Calculated properties

| Formula | Space group | Case | experiment | Functional | Remark | top zone-centre optical mode [cm⁻¹] |
|---|---|---|---|---|---|---|
| AgZnScSe3 | Cm | in the unit cell of AgZnGaSe3 | - | r2SCAN meta-GGA | without LO-TO splitting | 323 |
| H | Pa-3 | at 2 GPa | H2 (P63/mmc) at ambient pressure: highest zone-centre phonon 4150 cm⁻¹ (coherent Raman spectroscopy of the Q1(0) vibron) | PET-OMAD-S+D3(BJ) (machine-learned potential) | without LO-TO splitting | 4121 |
| As2O3 | P31c | - | As2O3 (P21/c): highest zone-centre phonon 814 cm⁻¹ (Raman) | HSE06 hybrid DFT | without LO-TO splitting | 817 |
| BaZnO2 | Cmcm | - | - | DFT (PBEsol) | without LO-TO splitting | 632 |
| Ca2SeH2 | I4/mmm | - | - | DFT (PBEsol) | without LO-TO splitting | 1011 |
| SrBi2ZrO6 | R3 | P = 8 GPa | - | r2SCAN meta-GGA | without LO-TO splitting | 650 |
| GdYIr3Ga | R3m | at 12 GPa | - | r2SCAN meta-GGA | without LO-TO splitting | 307 |
| wurtzite GaAs | P6_3mc | - | GaAs (P63mc): highest zone-centre phonon 267 cm⁻¹ (nanostructure, Raman scattering at room temperature) | GFN1-xTB (tight binding) | without LO-TO splitting | 216 |
| Sc2GaP | Cmcm | (001) biaxial strain, ε_∥ = +1%, ε_⊥ = 0 | - | r2SCAN meta-GGA | without LO-TO splitting | 354 |
| ZrCo2P2 | I4/mmm | - | - | r2SCAN meta-GGA | without LO-TO splitting | 472 |
| Rh3PtGa2 | P2/m | - | - | r2SCAN meta-GGA | without LO-TO splitting | 249 |
| V3Zn4 | P6/mmm | - | - | DFT (PBEsol) | without LO-TO splitting | 279 |